First-principles data

Crystal  Symmetry  Theory  Result  lab value
KCd2ScTe4  P-3m1  r2SCAN meta-GGA  formation energy -0.99 eV per atom  -
CrAsO3  P-31c  r²SCAN+U+rVV10  volume 12.9 Å³ per atom  -
K4BeP2  R-3m  r2SCAN meta-GGA  net magnetic moment 0.00 μB per atom  -
Li4NiFe3O8  C2/m  r2SCAN meta-GGA  calculated least direct gap 0.62 eV  -
Li3Zn4Fe3O10  Pm  r²SCAN+U  net magnetic moment 0.00 μB per atom  -
half-Heusler HfNiSn  F-43m  DFT (PBE)  net magnetic moment 0.00 μB per atom  -
Mg2FeCoSi2  Pmc2_1  r2SCAN meta-GGA  volume 14.2 Å³ per atom  -
MnTlP  P4/nmm  r²SCAN+rVV10  formation energy -0.33 eV per atom  -
Ni3Ge2Si  P63/mmc  r2SCAN meta-GGA  shear modulus 53 GPa; Young's modulus 145 GPa  -
Ti3VC3N  Pm-3m  r2SCAN meta-GGA  net magnetic moment 0.00 μB per atom  -
NbFe4P2  P4_2/mnm  r2SCAN meta-GGA  net magnetic moment 1.25 μB per atom  -
BaFe2O4  Cmc2_1  r²SCAN+U  density 4.77 g/cm³; energy above competing phases -28 meV/atom  density 4.806 g/cm³ (orthorhombic, X-ray density, XRD Rietveld refinement)
ZrVF6  Fm-3m  r²SCAN+rVV10  density 3.18 g/cm³; energy above competing phases 32 meV/atom; cohesive energy 5.70 eV/atom  -
Si3N4  Cmc2_1  r2SCAN meta-GGA  volume 11.2 Å³ per atom  Si3N4 (P63/m): volume 10.39 Å³/atom (150 K, diffraction)
LiPuPt  P6_3/mmc  DFT (PBE)  calculated band gap 0.00 eV  -
Cs3PbBr5  C2/c  r²SCAN+rVV10  formation energy -1.74 eV per atom  -